First-principles data

Calculations on Ti(CN2)2 (space group Pn-3m) with HSE06 hybrid DFT yield a computed bandgap of 2.72 eV.
Calculations on Sc17TaMo2TcO36 (space group P1) with HSE06 hybrid DFT yield a computed bandgap of 2.34 eV.
Calculations on AgCu2TaTe4 (space group P-42m) with r2SCAN+rVV10 yield a computed bandgap of 1.22 eV.
Calculations on K2NaCuGeSi3 (space group Pmn2_1) with HSE06 hybrid DFT yield a computed bandgap of 0.94 eV.
Calculations on K3In2AlTe6 (space group I4/mcm) with r2SCAN+rVV10 yield a computed bandgap of 1.49 eV.
Calculations on AlWO4 (space group I4_1md) with r2SCAN meta-GGA yield a computed bandgap of 0.89 eV.
Calculations on Ga2TeSe (space group P6_3mc) with HSE06 hybrid DFT yield a computed bandgap of 1.24 eV. When GaTe0.5Se0.5 (alloy, monoclinic, C2/m) is measured, the band gap is 1.8 eV (nanostructure, photoluminescence).
Calculations on NaGdGe28Te6Se24 (space group P1) with HSE06 hybrid DFT yield a computed bandgap of 0.96 eV.